{"formula": "Au3Ni5", "sg": "I-4m2, no. 119", "case": "ferromagnetic configuration", "xc": "DFT-PBEsol", "formation energy from the elements [eV atom⁻¹]": 0.1}
{"formula": "NbW2MoTe8", "sg": "P3m1, no. 156", "xc": "MS0", "remark": "doubtful: it includes the strain energy of another functional's geometry", "formation energy from the elements [eV atom⁻¹]": -0.2}
{"formula": "ScPt2Au", "sg": "P4/mmm, no. 123", "xc": "DFT-r2SCAN", "formation energy from the elements [eV atom⁻¹]": -1.0}
{"formula": "CoAgCu2", "sg": "P2/m, no. 10", "xc": "optB86b-vdW", "formation energy from the elements [eV atom⁻¹]": 0.3}
{"formula": "C12H16Cl2CuN4O2", "sg": "P-1, no. 2", "xc": "r²SCAN+D3(BJ)", "formation energy from the elements [eV atom⁻¹]": -0.2}
{"formula": "LiP2VS6", "sg": "P2/c", "xc": "BEEF-vdW", "remark": "not the ground state; doubtful: it includes the strain energy of another functional's geometry", "formation energy from the elements [eV atom⁻¹]": -0.7}
{"formula": "Pt2Si3", "sg": "P-3m1, no. 164", "xc": "DFT-r2SCAN", "formation energy from the elements [eV atom⁻¹]": -0.3}
{"formula": "HfPdNiGa", "sg": "F-43m, no. 216", "xc": "RPA@PBEsol", "remark": "doubtful: it includes the strain energy of another functional's geometry", "formation energy from the elements [eV atom⁻¹]": -0.6}
{"formula": "Li2BaNb2O7", "sg": "I4/mmm, no. 139", "xc": "DFT-HSE06", "remark": "doubtful: it includes the strain energy of another functional's geometry", "formation energy from the elements [eV atom⁻¹]": -2.8}
{"formula": "Gd2WO6", "sg": "I-42m, no. 121", "xc": "DFT-PBEsol", "formation energy from the elements [eV atom⁻¹]": -3.0, "experiment": "Gd2WO6 (C2/c): formation enthalpy -2824 kJ/mol"}
{"formula": "SrNiAl2", "sg": "Cmcm, no. 63", "xc": "DFT-HSE06", "formation energy from the elements [eV atom⁻¹]": -0.4}
{"formula": "Nb2CrSi6", "sg": "C222, no. 21", "xc": "BEEF-vdW", "formation energy from the elements [eV atom⁻¹]": -0.4}
{"formula": "ScZr2Cu3Al3", "sg": "Amm2, no. 38", "xc": "r²SCAN+SOC", "remark": "doubtful: it includes the strain energy of another functional's geometry", "formation energy from the elements [eV atom⁻¹]": -0.5}
{"formula": "Ag8Sn", "sg": "I4/mmm, no. 139", "xc": "DFT-HSE06", "formation energy from the elements [eV atom⁻¹]": 0.0}
{"formula": "CdBe7S5Se3", "sg": "P3m1, no. 156", "xc": "r²SCAN+rVV10", "formation energy from the elements [eV atom⁻¹]": -1.0}
{"formula": "Na2NiH4", "sg": "I4/mmm, no. 139", "xc": "DFT-r2SCAN", "formation energy from the elements [eV atom⁻¹]": -0.2}
{"formula": "Pt5Al3", "sg": "Pbam, no. 55", "xc": "rev-vdW-DF2", "remark": "doubtful: it includes the strain energy of another functional's geometry", "formation energy from the elements [eV atom⁻¹]": -0.9, "experiment": "formation enthalpy -704 kJ/mol (quoted from the de Boer and Pretorius compilations)"}
{"formula": "TaRhCo2", "sg": "P4/mmm, no. 123", "xc": "DFT-PBEsol", "formation energy from the elements [eV atom⁻¹]": -0.4}
{"formula": "RuNi3Ag3Al", "sg": "R3m, no. 160", "xc": "SevenNet-0 (machine-learned potential)", "formation energy from the elements [eV atom⁻¹]": 0.1}
{"formula": "Au6Si2O7", "sg": "C2/m, no. 12", "xc": "DFT-HSE06", "remark": "doubtful: it includes the strain energy of another functional's geometry", "formation energy from the elements [eV atom⁻¹]": -0.8}
{"formula": "ordered Mg0.5Zn0.5Se", "sg": "I-42d, no. 122", "xc": "MACE-MPA-0 (machine-learned potential)", "formation energy from the elements [eV atom⁻¹]": -1.0}
{"formula": "MoTi2SnS8", "sg": "P3m1, no. 156", "xc": "r²SCAN+rVV10", "formation energy from the elements [eV atom⁻¹]": -1.1}
{"formula": "ordered Cd0.125Zn0.875Te", "sg": "P3m1, no. 156", "xc": "MACE-MPA-0 (machine-learned potential)", "formation energy from the elements [eV atom⁻¹]": -0.5}
{"formula": "ZrWCrC", "sg": "P-6m2, no. 187", "xc": "WC", "remark": "doubtful: it includes the strain energy of another functional's geometry", "formation energy from the elements [eV atom⁻¹]": 0.0}